Calculations on Cs₂SN₂ in R-3m, rhombohedral with PBEsol yield a compression modulus of 17 GPa.

With MACE-MPA-0 (machine-learned potential), we obtain for Ta₅Fe in Cmmm, orthorhombic a compression modulus of 219 GPa.

With PET-OMAD-S (machine-learned potential), we obtain for PbSi7 in Cmm2 a compression modulus of 70 GPa.

Calculations on Ti₄GaSn in C2/m, monoclinic with PET-OMAD-S (machine-learned potential) yield a compression modulus of 116 GPa.

Calculations on CuTa₂Sb₃ in P-4m2, tetragonal with PET-OMat-S (machine-learned potential) yield a compression modulus of 123 GPa.

Calculations on MgRuIrAl in F-43m, cubic with HSE06 yield a compression modulus of 193 GPa.

With PET-OMat-S (machine-learned potential), we obtain for RbNa₂TaSe₄ in I-42m, tetragonal a compression modulus of 17 GPa.

Calculations on MgGeP2O8 in C2/m with SevenNet-0 (machine-learned potential) yield a compression modulus of 84 GPa.

Calculations on Ba₂Sr₇CaMg₂ in I4mm, tetragonal with PBEsol yield a compression modulus of 14 GPa.

With PET-OMAD-S (machine-learned potential), we obtain for Cu₂IrGa in P4/mmm, tetragonal a compression modulus of 194 GPa.

With PET-OMAD-S (machine-learned potential), we obtain for HfTaTiSi₆ in P2, monoclinic a compression modulus of 150 GPa.

Calculations on Zr₃Pt₂PdZn₃ in P-62m, hexagonal with PBEsol yield a compression modulus of 153 GPa.

With HSEsol, we obtain for Co₂P₂SeS in P2₁, monoclinic a compression modulus of 165 GPa.

Calculations on BeAl₂SiP₄ in I-42m, tetragonal with PET-OMat-S (machine-learned potential) yield a compression modulus of 85 GPa.

With PET-MAD-S 1.6 (machine-learned potential), we obtain for HfTaCS in P-6m2, hexagonal a compression modulus of 183 GPa.

Calculations on BaBi₂O₄ in R-3m, rhombohedral with rVV10 yield a compression modulus of 63 GPa.

With PET-OMat-S (machine-learned potential), we obtain for In3PAsSb in C222 a compression modulus of 46 GPa.

With PET-OMAD-S (machine-learned potential), we obtain for Sc₂HfGaC in P4/mmm, tetragonal a compression modulus of 112 GPa.

With PBEsol, we obtain for MgZnPtO₄ in Imma, orthorhombic a compression modulus of 155 GPa.

Calculations on MgY₂Ag in P4mm, tetragonal with PBEsol yield a compression modulus of 52 GPa.

Calculations on Pb₃CGe₂ in I-4m2, tetragonal with HSE12s yield a compression modulus of 54 GPa.

Calculations on Au₉CdIn₂ in P-3m1, trigonal with HSE06 yield a compression modulus of 125 GPa.

With PBEsol, we obtain for NaLa2FeO6 in R-3 a compression modulus of 112 GPa.

With PET-OMat-S (machine-learned potential), we obtain for calcium pyroantimonate in C2/m, monoclinic a compression modulus of 80 GPa. Experiment gives Ca2Sb2O7 (Imma) a bulk modulus of 154.6 GPa (295 K, high-pressure X-ray diffraction to 9.23 GPa).

With PBEsol, we obtain for ZrGe₂O₆ in Cm, monoclinic a compression modulus of 189 GPa.

With LDA, we obtain for LuRu3B in Pm-3m a compression modulus of 236 GPa.

With HISS, we obtain for CdRhNiSn in F-43m, cubic a compression modulus of 162 GPa.

With PBEsol, we obtain for LaYO3 in Imma a compression modulus of 136 GPa.

With PET-OMat-S (machine-learned potential), we obtain for Pb₂CdSn₂S₅ in R-3m, rhombohedral a compression modulus of 55 GPa.

With r2SCAN, we obtain for Li₂PdCu₉ in P-3m1, trigonal a compression modulus of 127 GPa.

Calculations on Cd₃Hg₂STe₄ in R3m, rhombohedral with Stillinger-Weber (force field) yield a compression modulus of 46 GPa.

Calculations on RbLiMgS₂ in I-4m2, tetragonal with PET-OMAD-S (machine-learned potential) yield a compression modulus of 27 GPa.